{"formula": "PtSi", "sg": "Pm3̄m", "lab value": "PtSi (Pnma): volume = 14.95 Å³/atom (diffraction)", "xc": "revTPSS", "volume [Å³ per atom]": 14}
{"formula": "half-Heusler VFeSb", "xc": "DFT (PBEsol)", "electron effective mass [electron masses]": 0.51}
{"formula": "MgInAlO₄", "sg": "R3m", "case": "uniaxial strain ε = -1.2% along [0001]", "xc": "DFT (PBEsol)", "hole mass (harmonic mean over directions) [m_e]": 2.671, "energy relative to the unstrained cell [meV/atom]": 1.094, "uniaxial stress, positive in tension [GPa]": -2.425}
{"formula": "TiMo3N4", "sg": "P-6m2", "case": "+3% biaxial strain in the (11-20) plane, other dimensions held", "xc": "r2SCAN meta-GGA", "mean distance to the nearest neighbour [Å]": 2.169, "shortest distance from N to its first shell of neighbours [Å]": 2.143, "longest distance from N to its first shell of neighbours [Å]": 2.330}
{"formula": "Cu₅ZnO₆", "sg": "Amm2", "xc": "DFT (PBEsol)", "formation energy [eV per atom]": -0.6}
{"formula": "NbWSSe3", "sg": "P3m1", "xc": "GFN1-xTB (tight binding)", "remark": "without LO-TO splitting", "highest zone-center phonon [cm⁻¹]": 329}
{"formula": "Cr2CN", "sg": "R-3m", "case": "spins alternating (0001) planes", "xc": "AM05", "remark": "doubtful: it includes the strain energy of another functional's geometry", "energy relative to the ferromagnetic start [meV per Cr atom]": 47.64}
{"formula": "Si₂CGe", "sg": "R3m", "case": "uniaxial strain ε = -3% along [0001]", "xc": "DFT (PBE)", "volume [Å³ per atom]": 15}
{"formula": "ordered Cd₀.₂₅Hg₀.₅Zn₀.₂₅Te", "sg": "Pmm2", "case": "uniaxial strain ε = -1.2% along [001]", "xc": "DFT (PBE)", "energy relative to the unstrained cell [meV/atom]": 0.393, "uniaxial stress, positive in tension [GPa]": -0.288}
{"formula": "rock-salt ZrN", "xc": "DFT-LDA", "density of states within about 0.2 eV of the Fermi level [states/eV per atom]": 0.320, "mean Fermi velocity [10⁵ m/s]": 10.48}
{"formula": "ordered K₀.₅Li₀.₅Se", "sg": "P6₃/mmc", "xc": "DFT (PBEsol)", "density [g/cm³]": 3.313, "mean distance to the nearest neighbour [Å]": 2.781, "lattice constant a [Å]": 4.880, "lattice constant c [Å]": 9.915, "mean distance from the Se site to its first shell of neighbours [Å]": 2.484}
{"formula": "Sb₂AlP₃", "sg": "P3̄m1", "xc": "DFT (PBE)", "volume [Å³ per atom]": 20}
{"formula": "W4S7Se", "sg": "P3m1", "case": "+2.4% biaxial strain in the (0001) plane, other dimensions held", "xc": "HSE06@PBE", "calculated band gap [eV]": 1.0}
{"formula": "Li₂ZrWO₆", "sg": "P4/m", "xc": "DFT (PBEsol)", "formation energy [eV per atom]": -2.5}
{"formula": "Ru₁₁Ni", "sg": "Pmm2", "xc": "RPBE", "volume [Å³ per atom]": 14}
{"formula": "Y₅Ni₂Bi", "sg": "I4/mcm", "case": "-1.2% (001) biaxial strain", "xc": "DFT (PBEsol)", "volume [Å³ per atom]": 24}
{"formula": "LiAlS₂", "sg": "P3m1", "xc": "DFT-LDA", "remark": "without LO-TO splitting", "highest zone-center phonon [cm⁻¹]": 567}
{"formula": "hexagonal GaN", "case": "uniaxial strain ε = +0.5% along [112̄0]", "xc": "DFT (PBE)", "mean transverse strain [%]": -0.114}
{"formula": "Li₆MnO₄", "sg": "P4₂/nmc", "xc": "PBE+U", "lattice constant a [Å]": 6.676, "lattice constant c [Å]": 4.700}
{"formula": "ordered NiGe₀.₅Si₀.₅", "sg": "Pmm2", "xc": "DFT (PBE)", "density of states within about 0.2 eV of the Fermi level [states/eV per atom]": 0.323, "mean Fermi velocity [10⁵ m/s]": 5.716}
{"formula": "Bi₂Te₃", "sg": "R3̄m", "case": "-0.75% (0001) biaxial strain", "lab value": "unstrained Bi2Te3 (R-3m): volume = 33.95 Å³/atom (diffraction)", "xc": "PBE+D3(BJ)", "volume [Å³ per atom]": 33}
{"formula": "wurtzite AlSb", "case": "+2.4% (0001) biaxial strain", "lab value": "unstrained AlSb (F-43m): band gap = 1.68 eV (27 K)", "xc": "GW (G0W0 from LDA)", "calculated band gap [eV]": 0.8}
{"formula": "beta-Si₃N₄", "sg": "P6₃/m", "lab value": "Si3N4 (amorphous): electron mass = 0.5 m_e (film, approximate value)", "xc": "DFT (PBE)", "electron effective mass [electron masses]": 0.50}
{"formula": "K2PtBr4", "sg": "P4/mmm", "case": "+0.8% biaxial strain in the (001) plane", "lab value": "unstrained K2PtBr4 (P4/mmm): highest zone-centre phonon = 232 cm⁻¹ (powder, far-infrared transmission)", "xc": "DFT (PBE)", "remark": "without LO-TO splitting", "highest zone-center phonon [cm⁻¹]": 219}
{"formula": "YSc₂N₃", "sg": "Cmcm", "case": "uniaxial strain ε = -1.5% along [010]", "xc": "r2SCAN meta-GGA", "electron effective mass [electron masses]": 0.40}
{"formula": "wurtzite Si₀.₅Ge₀.₅", "sg": "P6₃mc", "xc": "vdW-DF-cx", "calculated smallest direct gap [eV]": 0.403}
{"formula": "1T-HfSe₂", "sg": "P3̄m1", "case": "+3% (0001) biaxial strain", "xc": "r2SCAN+rVV10", "energy relative to the unstrained cell [meV/atom]": 19.51, "mean in-plane stress, positive in tension [GPa]": 4.000}
{"formula": "ordered Au₂Ge₀.₅Si₀.₅Sb₂", "sg": "Amm2", "xc": "r2SCAN meta-GGA", "density of states within about 0.2 eV of the Fermi level [states/eV per atom]": 0.345}
{"formula": "ordered PbZr₀.₅Ti₀.₅O₃", "sg": "I4/m", "case": "+0.8% (001) biaxial strain", "xc": "DFT (PBEsol)", "lattice constant a [Å]": 5.700, "lattice constant c [Å]": 8.070, "density [g/cm³]": 8.227, "mean distance to the nearest neighbour [Å]": 2.114, "shortest distance from Zr to its first shell of neighbours [Å]": 2.080, "longest distance from Zr to its first shell of neighbours [Å]": 2.100}
{"formula": "TiVMnFe", "sg": "P4mm", "xc": "RPBE", "mean Fermi velocity [10⁵ m/s]": 3.367}
{"formula": "Li₃AgO₃", "sg": "P4₂/mnm", "xc": "SevenNet-0 (machine-learned potential)", "remark": "without LO-TO splitting", "highest zone-center phonon [cm⁻¹]": 548}
{"formula": "cubic SrTiO3", "sg": "Pm-3m", "lab value": "volume = 11.91 Å³/atom (diffraction)", "xc": "revPBE", "volume [Å³ per atom]": 12}